Computed values

formula & space group & system & theory & remark & result & experiment \\
\hline
zinc-blende BP & - & - & r2SCAN & - & formation energy -0.48 eV/atom & formation enthalpy -115 kJ/mol (give or take 0.024, from β-rhombohedral boron and white phosphorus, at 298 K, by fluorine combustion calorimetry) \\
Zn$_2$HgS$_3$ & #43 & - & r2SCAN+rVV10 & - & net magnetic moment 0.00 μB/atom & - \\
MnCoP & Pnma & - & phonons alone in PBEsol, with the spins held in order, at 300 K & - & phonon-limited mean free path of electrons at 300 K 6.43 nm; phonon-limited resistivity at 300 K 56.16 μΩ cm & - \\
AlSc$_3$Si$_2$ & #63 & - & r2SCAN & - & ratio of the second-greatest to the greatest of the three principal plasma energies 0.68; share of sunlight that a flat surface absorbs 51 %; transmittance of daylight through a film 10 nm thick 28 %; plasmonic quality −ε1/ε2 at 633 nm 0.00; reflectance at 633 nm 43 %; contrast of the reflectance between polarisations at 633 nm 2 points & - \\
Hf$_2$Ba$_3$O$_7$ & #139 & temperature: 300 & Boltzmann equation in PET-MAD, on a structure that the potential relaxed and DFT didn't & - & share of the lattice thermal conductivity that is tunnelling between modes at 300 K by the Boltzmann equation in a learned potential 9.00 %; share of the heat-carrying phonons' scattering that is by four-phonon collisions at 300 K by the Boltzmann equation in a learned potential 11.1 %; free path beyond which half of the heat is carried at 300 K by the Boltzmann equation in a learned potential 13.6 nm; lattice thermal conductivity along a at 300 K by the Boltzmann equation in a learned potential 5.17 W/(m K); lattice thermal conductivity along b at 300 K by the Boltzmann equation in a learned potential 5.17 W/(m K); lattice thermal conductivity along c at 300 K by the Boltzmann equation in a learned potential 2.80 W/(m K) & - \\
Al$_2$NiLu & #63 & - & G₀W₀@r2SCAN & - & lifetime of electrons at 2 eV by G0W0 8.6 fs; inelastic mean free path of electrons at 2 eV by G0W0 3.18 nm; inelastic mean free path of electrons at 5 eV by G0W0 0.9 nm; lifetime of holes at 2 eV by G0W0 7.8 fs; inelastic mean free path of holes at 2 eV by G0W0 1.0 nm & - \\
LiNbO3-type TaLiO$_3$ & - & - & r2SCAN & - & density 7.45 g/cm³; energy above competing phases -38 meV/atom; cohesive energy 6.53 eV/atom & density 7.45 g/cm³ (trigonal, single crystal, 298 K) \\
hexagonal InGdO$_3$ & - & - & Boltzmann equation in the hybrid HSE06 & without scattering by spins & ratio of the best direction's lattice thermal conductivity to the worst's at 300 K by the Boltzmann equation in HSE06 1.12; lattice thermal conductivity in its worst direction at 300 K by the Boltzmann equation in HSE06 10.79 W/(m K); mean lattice thermal conductivity in HSE06 at 300 K 11.2 W/(m K) & - \\